Computed values

With PET-OMat-S (machine-learned potential), we obtain for AgAl$_{4}$Si [P4/mmm, No. 123] a V/N of 18.5 Å³ per atom.

With DFT-r2SCAN, we obtain for SiGeN$_{2}$O [P1, No. 1] a lowest optical phonon frequency at Γ (imaginary shown as negative) of 151.3 cm⁻¹.

With DFT-PBEsol, we obtain for Mn$_{2}$FeGa [F-43m, No. 216] (remark: doubtful) a K$_{0}$ of 186 GPa.

With r2SCAN+D3(BJ), we obtain for ordered ZrS$_{0.5}$Se$_{0.5}$Te [Pm, No. 6] a formation energy from the elements of -1.39 eV atom⁻¹.

Calculations on PbGe$_{3}$Si$_{6}$ [Imm2, No. 44] with DFT (LDA) (remark: without LO-TO splitting) yield a top zone-centre optical mode of 481 cm⁻¹.

Calculations on Nb$_{2}$VAu$_{9}$ [P-3m1, No. 164] with MACE-MPA-0 (machine-learned potential) (remark: without LO-TO splitting) yield a top zone-centre optical mode of 144 cm⁻¹.

Calculations on Ca$_{2}$SeF$_{2}$ [I4/mmm, No. 139] with PET-MAD-S 1.6+D3(BJ) (machine-learned potential) yield a modulus of rigidity (Hill average) of 32.79 GPa, a polycrystalline Young's modulus (Hill) of 83.79 GPa, an elastic modulus C$_{11}$ of 151.8 GPa, an elastic modulus C$_{12}$ of 3.63 GPa, an elastic modulus C$_{13}$ of 32.92 GPa and an elastic modulus C$_{33}$ of 122.4 GPa.

Calculations on MgSn$_{4}$Se$_{5}$ [R-3m, No. 166] ((0001) plane strained biaxially by +1%, remaining dimensions unchanged) with DFT-PBEsol yield a N(E) within ~0.2 eV of E$_{F}$ of 0.027 states/eV per atom, a ΔE vs. the undeformed cell of 1.902 meV per atom and an avg. in-plane stress (+ = tension) of 1.209 GPa.

Calculations on Cu3VS3Se [R3m] with HSEsol yield a V/N of 19.8 Å³ per atom.

With DFT-r2SCAN, we obtain for Cu$_{2}$IrAg [Pmmm, No. 47] a room-temperature resistivity of 18.5 uOhm cm.

Calculations on LaIn$_{2}$Al [P4/mmm, No. 123] with DFT-r2SCAN yield a formation energy from the elements of -0.46 eV atom⁻¹.

Calculations on 2H-tungsten diselenide (-3% [0001] uniaxial strain, lateral dimensions fixed) with r2SCAN+rVV10 yield a computed direct band gap of 1.562 eV. In the lab, WSe2 (P63/mmc) shows a smallest direct gap of 1.69 eV (as the energy of the A exciton, extrapolated to 0 K, by reflectance contrast spectroscopy, on a flake 20 nm thick).

Calculations on Rb$_{2}$KAu$_{3}$Bi$_{2}$ [R-3m, No. 166] (at a pressure of 1 GPa) with DFT-PBEsol (remark: without LO-TO splitting) yield a top zone-centre optical mode of 163 cm⁻¹.

With HISS, we obtain for Sc$_{4}$Al$_{3}$N$_{7}$ [R3m, No. 160] a computed energy band gap of 1.93 eV.

With DFT-r2SCAN, we obtain for NaLiAg$_{2}$HfS$_{4}$ [P-42m, No. 111] (+1% (001) biaxial strain) a static dielectric constant ε$_{0}$ of 6.5.

Calculations on LiSn$_{2}$I$_{5}$ [C2, No. 5] with optB88-vdW yield a formation energy from the elements of -1.02 eV atom⁻¹.

Calculations on ZrGa2Ge [I4/mmm] with PET-OMAD-S (machine-learned potential) yield an elastic modulus C$_{44}$ of 43.30 GPa, a Poisson's ratio (Voigt–Reuss–Hill average) of 0.261, a longitudinal sound speed in the polycrystalline material of 4.934 km s⁻¹, a transverse elastic wave velocity in the polycrystal of 2.806 km s⁻¹ and an elastic Debye temperature θ$_{D}$ of 361.5 K.

Calculations on strontium indate [Pnma, No. 62] (+2.4% [001] uniaxial strain, lateral dimensions fixed) with DFT-HSE06 yield a computed energy band gap of 3.36 eV. In experiments on unstrained SrIn2O4 (tunnel structure, Pnma), the band gap is 3.6 eV.

With DFT-PBEsol, we obtain for Fe$_{6}$Co$_{3}$Ni [Amm2, No. 38] a Poisson's ratio (Voigt–Reuss–Hill average) of 0.322, a longitudinal sound speed in the polycrystalline material of 6.122 km s⁻¹, a transverse elastic wave velocity in the polycrystal of 3.139 km s⁻¹ and an elastic Debye temperature θ$_{D}$ of 471.4 K.

With DFT-PBEsol, we obtain for PtNi$_{5}$ [P-6m2, No. 187] (fixed CoNi$_{5}$ cell) a N(E) within ~0.2 eV of E$_{F}$ of 1.807 states/eV per atom, a near-E$_{F}$ spin polarization of -80.17 % and a highest spin moment of any atom of 0.683 Bohr magnetons.

Calculations on Sb2Te3 [Fdd2] with DFT (LDA) (remark: doubtful: the gap is so narrow that the bands may be inverted) yield a direction-averaged hole mass m$_{h}$ (harmonic mean) of 0.169 m0. Measurements on Sb2Te3 (R-3m) find a hole mass of 0.34 m_e (300 K).

With DFT-PBEsol, we obtain for GaAl$_{2}$Sb$_{3}$ [Cmc2$_{1}$, No. 36] a formation energy from the elements of -0.11 eV atom⁻¹.

With DFT-PBEsol, we obtain for Ca2MgTe3 [P-3m1] a static dielectric constant ε$_{0}$ of 14.9.

Calculations on YInGaAlN$_{4}$ [Pm, No. 6] with MS-PBEl yield a V/N of 13.7 Å³ per atom.

Calculations on Be$_{5}$Pt [F-43m, No. 216] (-1.2% (001) biaxial strain) with PET-OMat-S (machine-learned potential) yield a ΔE vs. the undeformed cell of 3.532 meV per atom and an avg. in-plane stress (+ = tension) of -5.467 GPa.

With DFT-HSE06, we obtain for CuInSiS$_{4}$ [I-4, No. 82] (-0.5% (001) biaxial strain) a computed direct band gap of 2.843 eV.

With DFT-r2SCAN, we obtain for WPt [Pmma] a lowest optical phonon frequency at Γ (imaginary shown as negative) of 88.39 cm⁻¹.

With DFT (LDA), we obtain for gallium arsenate [Cmmm, No. 65] a direction-averaged hole mass m$_{h}$ (harmonic mean) of 1.275 m0, a modulus of rigidity (Hill average) of 87.97 GPa, a polycrystalline Young's modulus (Hill) of 232.0 GPa, a Poisson's ratio (Voigt–Reuss–Hill average) of 0.318 and a longitudinal sound speed in the polycrystalline material of 7.375 km s⁻¹.

With DFT-HSE06, we obtain for ordered Ta$_{2.5}$Nb$_{0.5}$N$_{5}$ [Amm2, No. 38] a formation energy from the elements of -1.11 eV atom⁻¹.

With SCAN+rVV10, we obtain for Cs$_{2}$BeO$_{2}$ [I4/mmm, No. 139] a formation energy from the elements of -1.97 eV atom⁻¹.

With r2SCAN+D3(BJ)-ATM, we obtain for ordered YAl$_{0.5}$Ga$_{0.5}$WO$_{6}$ [P-3, No. 147] (remark: doubtful) a direction-averaged hole mass m$_{h}$ (harmonic mean) of 2.189 m0.

Calculations on SrNbNO$_{2}$ [I4cm, No. 108] with DFT-HSE06 yield a computed energy band gap of 2.78 eV. When SrNbNO2 (alloy, I4/mcm) is measured, the band gap is 1.9 eV (optical absorption edge).